Simulation summary

Within BEEF-vdW, Cd2HfSnO6 [R3] is found to have a V/N of 13 Å³ per atom. Ba2LuPO6 [Fm-3m] was studied in DFT-PBEsol, where its elastic Debye temperature θD equals 520.8 K. Within r2SCAN+D3(BJ)+SOC, HgTe [F-43m] is found to have a V/N of 34 Å³ per atom. Experiment gives HgTe (F-43m) a volume of 33.85 Å³/atom (diffraction). Within DFT-r2SCAN, Ca3SSe2 [Immm] is found to have a V/N of 25 Å³ per atom. Within DFT-PBEsol, CaHfNb2B8 [Immm] is found to have a V/N of 10 Å³ per atom. Within DFT-PBEsol, LuCuO2 [R-3m] (remark: doubtful: two programs disagree under PBEsol) is found to have a mh* (harmonic average over directions) of 1.383 m₀. Within WC, BeZnTe2 [Pmc21] (remark: doubtful: it includes the strain energy of another functional's geometry) is found to have a ΔE relative to P-4m2 of 1.50 meV atom⁻¹. Within rMGGAC, MgAl2Se4 [P-42m] is found to have an effective mass of electrons of 0.42 m₀. Within DFT-r2SCAN, CaWO4 [I41/a] is found to have a volumetric mass density of 6.135 g/cm³, a ⟨dNN⟩ of 1.897 angstrom, a lattice parameter a of 5.243 angstrom, a lattice parameter c of 11.34 angstrom and an average of the 8 shortest interatomic distances from the Ca site of 2.453 angstrom. Measurements on CaWO4 (I41/a) find a density of 6 g/cm³ (scheelite, approximate) and a = 5.25, c = 11.39 Å (scheelite). Within OFR2, AgAl2Te3I [Cm] (remark: doubtful) is found to have an effective mass of electrons of 0.30 m₀. NaTaO3 [Cmmm] was studied in DFT-r2SCAN, where its V/N equals 13 Å³ per atom. In experiments on NaTaO3 (Pnma), the volume is 12.54 Å³/atom (diffraction). Within DFT-HSE06, Sr2Sb2O2S3 [C2/m] (ε_biax = -1.2% in the (001) plane) is found to have a calculated energy gap of 1.7 eV. Experiment gives unstrained Sr2Sb2O2S3 (P21/c) a band gap of 2.44 eV (powder, diffuse reflectance). Co2MnNiB2 [Fmm2] (+1.5% shear strain between [001] and [100]) was studied in DFT-HSE06, where its DOS within ~0.2 eV of EF equals 0.141 states/eV per atom, its electron spin polarization in an energy window around EF equals 63.43 %, its highest spin moment of any atom equals 3.631 μ_B, its energy difference ΔE with respect to the unstrained lattice equals 0.879 meV atom⁻¹ and its τ equals 2.043 GPa. Within DFT-HSE06, CaC2N2Se2 [C2/c] is found to have a V/N of 19 Å³ per atom. MgZnGe2As4 [I-4] was studied in DFT-PBEsol, where its effective mass of electrons equals 0.03 m₀. Ga2SeS3 [P1] was studied in DFT-HSE06 (remark: doubtful), where its mixing energy relative to GaSe2 and GaS2 in the P1 structure equals -11.29 meV atom⁻¹. Zr6WPt [I4/mmm] was studied in optB88-vdW (remark: doubtful: it includes the strain energy of another functional's geometry), where its ΔHf equals -0.2 eV atom⁻¹. Ta [Im-3m] was studied in WC, where its DOS within ~0.4 eV of EF equals 1.359 states/eV per atom, its orientationally averaged unscreened plasma frequency equals 8.912 eV and its orientationally averaged ρλ figure of merit equals 4.190 10⁻¹⁶ Ω m². When Ta (Im-3m) is measured, the plasma energy is 6.2 eV. Within SevenNet-0 (machine-learned potential), Y3NbN4 [Cmmm] is found to have a ΔHf of -1.5 eV atom⁻¹. BaLiCuSi [R3m] was studied in DFT-PBEsol, where its compression modulus equals 46 GPa. MgZnSe2 [R3m] (ε_biax = -3% in the (0001) plane) was studied in PBEsol+D3, where its calculated smallest direct gap equals 1.607 eV. RbLiMgO2 [C2/m] was studied in DFT-r2SCAN (remark: doubtful), where its mh* (harmonic average over directions) equals 3.336 m₀. Within PET-OMAD-S (machine-learned potential), MgZnAl [F-43m] is found to have a V/N of 19 Å³ per atom. Within WC, RbNaOsO4 [I-4] is found to have a ΔHf of -1.4 eV atom⁻¹. Within DFT-HSE06, TaNbCu3Ru3 [P4mm] is found to have a V/N of 14 Å³ per atom. Within DFT (LDA), Pt2B [I4/mcm] (at the lattice parameters of Co2B) is found to have a DOS within ~0.4 eV of EF of 0.336 states/eV per atom. Within DFT-PBEsol, BiGaO3 [Pcca] is found to have a lowest zone-center optical phonon frequency (negative if imaginary) of 17.07 cm-1, an ε∞ (isotropic average) of 5.325 and a polarization-averaged long-wavelength refractive index of 2.308. LiCuHfBr6 [R3] was studied in HSE06+D3(BJ), where its lowest zone-center optical phonon frequency (negative if imaginary) equals 41.91 cm-1. Au2InGaTe4 [P1] was studied in CAM-B3LYP (remark: doubtful: it includes the strain energy of another functional's geometry), where its mixing energy relative to AuGaTe2 and AuInTe2 in the P1 structure equals -31.42 meV atom⁻¹. Within B1WC, SrCu2O2 [I41/amd] (-1% uniaxial strain along [001]) is found to have a calculated smallest direct gap of 3.128 eV. When SrCu2O2 (I41/amd) is measured, the band gap is 3.2 eV (p-type). BaAuGa3 [I4mm] was studied in optB86b-vdW, where its DOS within ~0.2 eV of EF equals 0.424 states/eV per atom. WMoO6 [R3m] (ε_[0001] = +1%, uniaxial) was studied in DFT-HSE06, where its V/N equals 14 Å³ per atom.